First-principles data

| crystal | space group | system | functional | E$_{form}$ [eV per atom] | experiment |
|---|---|---|---|---|---|
| PbS$_{2}$O$_{7}$ (lead pyrosulfate) | C2/c | - | r²SCAN+rVV10 | -1.45 | - |
| thallium bismuth oxide TlBi$_{2}$O$_{6}$ | P$\bar{3}$1m | - | DFT-r2SCAN | -0.83 | - |
| Na6PdI8 | Fm-3m | - | DFT-r2SCAN | -1.20 | - |
| CaMgSn2N4 | R-3m | - | DFT-r2SCAN | -0.51 | - |
| LiMn$_{5}$Au$_{3}$ intermetallic | Amm2 | - | DFT-r2SCAN | -0.34 | - |
| low-temperature orthorhombic lanthanum cuprate | - | - | DFT-PBE | -2.55 | - |
| lithium iron iodide LiFeI$_{4}$ | P$\bar{4}$2c | - | r²SCAN+U | -0.64 | - |
| ReOCl$_{3}$ (rhenium oxytrichloride) | C2/m | - | r²SCAN+rVV10 | -1.13 | - |
| CaP (calcium monophosphide) | P$\bar{6}$2m | - | DFT-PBE | -1.12 | - |
| cesium indium tin bromide Cs$_{2}$InSnBr$_{6}$ | P4/mmm | - | r²SCAN+rVV10 | -1.37 | - |
| AgMnF5 | C2/c | - | DFT-r2SCAN | -2.26 | - |
| YTa$_{2}$Os$_{3}$ intermetallic | P4/mmm | - | DFT-r2SCAN | -0.34 | - |
| Eu$_{2}$Ir$_{2}$Sn intermetallic | Cmmm | - | DFT-r2SCAN | -0.58 | - |
| Fe$_{7}$Rh intermetallic | Im$\bar{3}$m | - | DFT-r2SCAN | -0.07 | - |
| NdNiGa intermetallic | Pnma | spin-restricted | DFT-PBE | -0.56 | - |
| Li2CrO4 | I-42d | - | DFT-PBEsol | -2.06 | Li2CrO4 (R-3): formation enthalpy = -1389 kJ/mol (298.15 K, National Bureau of Standards evaluation of thermochemical measurements) |
| gallium aluminum nitride GaAlN$_{2}$ | P3m1 | - | DFT-r2SCAN | -1.13 | - |
| FeF$_{3}$ (iron trifluoride) | C2 | - | r²SCAN+U | -2.51 | FeF3 (R-3c): formation enthalpy = -1042 kJ/mol (298 K) |
| potassium cobalt manganese sulfide K$_{2}$CoMnS$_{4}$ | C222 | - | DFT-r2SCAN | -0.94 | - |
| PdSeO$_{4}$ (palladium selenate) | C2/c | - | DFT-r2SCAN | -0.55 | - |
| lithium zinc oxide Li$_{2}$ZnO$_{2}$ | P2$_{1}$/m | - | DFT-r2SCAN | -1.76 | - |
| Mg$_{2}$Zr$_{7}$Pt intermetallic | P4mm | - | DFT-r2SCAN | -0.21 | - |
| rubidium nickel iodide Rb$_{2}$NiI$_{4}$ | P4/mmm | - | r²SCAN+rVV10 | -0.99 | - |
| C14 MgCo$_{2}$ | P6$_{3}$/mmc | - | DFT-r2SCAN | 0.02 | - |